We ran r2SCAN meta-GGA on TiRuIrPt [No. 47] and found that its volume is 14.4 Å³/atom.

When LaYO3 [P63/mmc] is calculated with WC, the calculated smallest direct gap is 3.528 eV.

When Na$_3$AuC$_4$N$_4$ [No. 161] is calculated with r²SCAN0, the calculated smallest direct gap is 6.677 eV.

We ran r²SCAN-L on Ti$_2$Fe$_3$P$_2$ [No. 160] and found that its formation energy is -0.63 eV/atom.

When ZrCuSi [P-6m2] is calculated with SevenNet-0 (machine-learned potential), the bulk modulus is 124 GPa.

When ZnHgSeTe [P3m1] (-3% biaxial strain in the (001) plane) is calculated with DFT (PBEsol), the energy relative to the unstrained cell is 14.18 meV/atom and the mean in-plane stress, positive in tension is -2.755 GPa.

We ran r²SCAN+rVV10 on L12 TiPt3 [Pm-3m] (at 4 GPa) and found that its volume is 14.8 Å³/atom. Experimentally, TiPt3 (Pm-3m) at ambient pressure has a volume of 14.80 Å³/atom (diffraction).

We ran r2SCAN meta-GGA on Ir$_2$Ni [No. 71] and found that its transverse speed of sound in a polycrystal is 2.982 km/s and its elastic Debye temperature is 419.7 K.